Computed values

monoclinic Nb3GaSi5 [C2, no. 5] by r2SCAN meta-GGA => net magnetization 0.00 μB per atom
hexagonal HoIrSb [P-62m, no. 189] by r2SCAN meta-GGA => crystal density 12.73 g cm⁻³, density of states at the Fermi level 0.511 per eV per atom
tetragonal Sr3Al10Si2(109) surface [I4/mmm, no. 139] by r2SCAN meta-GGA => work function Φ 3.76 eV
NaZn3GaSe5 [P213] by HSE06 hybrid DFT => calculated minimum direct band gap 2.34 eV
tetragonal CaTh2Ge2(100) surface [P4/mbm, no. 127], another termination by r2SCAN meta-GGA => work function Φ 3.18 eV
rhombohedral ZnGaON [R3m, no. 160] by r2SCAN+rVV10 => net magnetization 0.00 μB per atom
tetragonal InAl3P4 [I-42m, no. 121] by r2SCAN meta-GGA => formation enthalpy -0.65 eV atom⁻¹
monoclinic Y2GeO4 [C2/m, no. 12] by DFT (PBEsol) => crystal density 5.13 g cm⁻³, ΔE vs. competing phases 91 meV per atom
PbPtCl4 [Cmc21] by HSE06 hybrid DFT => formation enthalpy -0.88 eV atom⁻¹
rhombohedral Ti4CoBe3(01-12) surface [R-3m, no. 166] by r2SCAN meta-GGA => work function Φ 3.88 eV
tetragonal RaBa3SrO(O2)4 [I4mm, no. 107] by HSE06 hybrid DFT => calculated band gap Eg 3.38 eV
cubic cesium auride [Fm-3m, no. 225] by HSE06 hybrid DFT => calculated band gap Eg 2.37 eV [measured: CsAu (Pm-3m): optical gap = 2.6 eV (optical absorption)]
monoclinic Ir2GeSb [P2_1/m, no. 11] by r2SCAN meta-GGA => net magnetization 0.00 μB per atom
orthorhombic Ni2Pd4Pt3 [Cmmm, no. 65] by r2SCAN meta-GGA => formation enthalpy -0.09 eV atom⁻¹
MgZn3Se4 [P-43m], (211) surface by r2SCAN meta-GGA => surface formation energy 0.65 J m⁻²
rhombohedral Sr7V4O17(02-21) surface [R-3m, no. 166] by r2SCAN+rVV10 (remark: may be polar) => surface formation energy 0.86 J m⁻²
tetragonal Sr4Bi2O [I4mm, no. 107] by r2SCAN+rVV10 => atomic volume 31.3 Å³/atom
Zr2Si3S [Cmcm], (010) surface by r2SCAN meta-GGA => surface formation energy 0.48 J m⁻²
monoclinic Rb6Ta5V5O28 [Pm, no. 6] by r2SCAN meta-GGA => crystal density 5.73 g cm⁻³, ΔE vs. competing phases 21 meV per atom, cohesive energy (E_coh) 6.09 eV atom⁻¹
rhombohedral Zr3In2N2 [R-3m, no. 166], without spin polarization by r2SCAN meta-GGA => formation enthalpy -1.18 eV atom⁻¹
rhombohedral Ba2Y2Bi3 [R-3m, no. 166], scheme: MBD-FI, parts: layers by HSE06+TS (on r2SCAN+rVV10's structures) => HSE06+TS exfoliation energy 76.9 meV/Å²
monoclinic Ca4WO7 [P2_1, no. 4] by HSE06 hybrid DFT => formation enthalpy -2.84 eV atom⁻¹
orthorhombic As2Se2S(201) surface [Pnma, no. 62] by r2SCAN+D4 => surface formation energy 0.19 J m⁻²
monoclinic Ba4Bi2RhIrO10 [C2, no. 5] by r2SCAN meta-GGA => formation enthalpy -1.92 eV atom⁻¹
tetragonal VW2O6(110) surface [P4_2/mnm, no. 136] by r2SCAN meta-GGA => work function Φ 4.46 eV
NiFe4Te4 [I4/m] by a learned potential, on slabs that it relaxed and DFT didn't => Wulff-averaged surface energy from slabs optimized by a machine learning interatomic potential without DFT relaxation 0.50 J m⁻², area fraction of the dominant facet family in the Wulff shape (MLIP-relaxed slabs, no DFT relaxation) 65 %, equilibrium crystal shape (ECS) flatness (slabs relaxed by ML potential, not DFT) 1, elongation of the equilibrium crystal shape from slabs relaxed with a machine-learned potential rather than DFT 2.18, sphericity of the equilibrium crystal shape from slabs relaxed with a machine-learning potential rather than DFT 0.84
monoclinic KPb2BiSe4 [C2/m, no. 12], neutral Pb vacancy defect (Vac_Pb) by r2SCAN+rVV10 => ΔM_tot per vacancy 0.00 μB
tetragonal In4AsP3 [I-42m, no. 121] by DD-RSH-CAM with spin-orbit coupling => calculated difference between the lowest direct and fundamental band gaps (E_dir − Eg) in DD-RSH-CAM 0.00 eV
L21 Ni2HfSn(110) surface by r2SCAN meta-GGA => r²SCAN ΔE_ads(H) -0.94 eV, energy of adsorption of CH3 (r²SCAN meta-GGA) 0.07 eV, difference in adsorption energy (H minus CH3) at the r2SCAN level -1.00 eV
ferripyrophyllite (FeSi2O5(OH)) [P-1, no. 2] by r2SCAN+U+rVV10 (remark: the magnetic order is undecided) => maximum on-site magnetic moment 4.05 μB, Js 0.53 T, min(E_non-FM) − EFM 0.0 meV per magnetic atom
Ta3Ir12Ge2 [C222], (010) surface by r2SCAN meta-GGA => surface formation energy 0.75 J m⁻²
orthorhombic KCuHfTe2S [Cmcm, no. 63] by r2SCAN+rVV10 => formation enthalpy -1.07 eV atom⁻¹